Simulation summary

PdGeSe3 [C2/m, No. 12], Sb incorporated on the Se sublattice (site 1 of 3), 1 in 18
functional: DFT (PBEsol)
remark: doubtful
cell spin magnetic moment: 0.000 μ_B
largest atomic spin magnetic moment: 0.000 μ_B

RuB, film with its surfaces parallel to the (10-10) planes, about 12 Å thick, with P for the outermost B
functional: DFT (PBEsol)
nearest-neighbor distance averaged over all atoms: 2.152 Å
out-of-plane distance between the outermost atoms: 12.27 Å
nearest-neighbor distance between a substituted site and the rest of the film: 2.388 Å

In4AlPSb4 [Cm, No. 8], Cd incorporated on the In sublattice (site 2 of 4), 1 in 12
functional: r2SCAN meta-GGA
remark: doubtful
substitution energy: 0.53 eV

MnAl, film with its surfaces parallel to the (100) planes, about 8 Å thick (on the ordered crystal's own axes), with In for the outermost Al
functional: DFT-LDA
work function φ: 4.62 eV

(001)-oriented HfRhAl surface [Pnma, No. 62], 11.2 Å film
functional: PET-OMAD-S (machine-learned potential)
surface energy per unit area: 1.90 J m⁻²

CaAlB3O7 [Cmme]
functional: HSE06 hybrid DFT
lattice parameter along the a axis: 7.960 Å
lattice constant b: 11.69 Å
unit-cell edge length c: 4.369 Å
experimental value: a = 7.967, b = 11.723, c = 4.372 Å (diffraction, on the paper's own axes)

Ag4Cu [Pmmm], (110) surface, 6.8 Å film
functional: HSE06 hybrid DFT
work function φ: 4.41 eV

MgYAu2 [Fm-3m, No. 225], Cd incorporated on the Mg sublattice, 1 in 8
functional: r2SCAN meta-GGA
mean density of states in a window of roughly ±0.4 eV centred on EF: 0.497 states/eV per atom

full-Heusler MnCo2Si, In incorporated on the Mn sublattice, 1 in 8
functional: PBEsol+DMFT
largest local d moment surviving at long times in the paramagnet: 3.346 μ_B
largest instantaneous d-shell magnetic moment: 3.540 μ_B

Li2SnF6 [C2/m, No. 12]
functional: DFT (PBEsol)
V/N: 10.8 Å^3/atom

MgCu4In [F-43m, No. 216], Zn incorporated on the In sublattice, 1 in 4
functional: HSE06 hybrid DFT
substitution energy: 0.41 eV

α-Co [P6_3/mmc, No. 194], substitutional Li, 1 in 36
functional: r2SCAN meta-GGA
substitution energy: 0.90 eV

Y3Ag2Si4 [C2/m, No. 12], Ge incorporated on the Si sublattice (next to 2 Ag and 1 Si), 1 in 12
functional: DFT-LDA
mean density of states in a window of roughly ±0.4 eV centred on EF: 0.382 states/eV per atom

HfZr3Sb2P2 [P3m1, No. 156], neutral Hf-on-Sb antisite (next to 3 Hf and 3 Zr), 32-atom cell, from the pure elements
functional: DFT (PBEsol)
defect formation energy: 4.49 eV

CsCOF3 [P21/c], Al substituting for C, 12.5% Al
functional: r2SCAN meta-GGA
cell spin magnetic moment: 1 μ_B
largest atomic spin magnetic moment: 0.782 μ_B

Ag7Cu2 [C2/m, No. 12], neutral Ag vacancy (site 2 of 4), 36-atom cell, Cu-rich
functional: r2SCAN meta-GGA
defect formation energy: 0.93 eV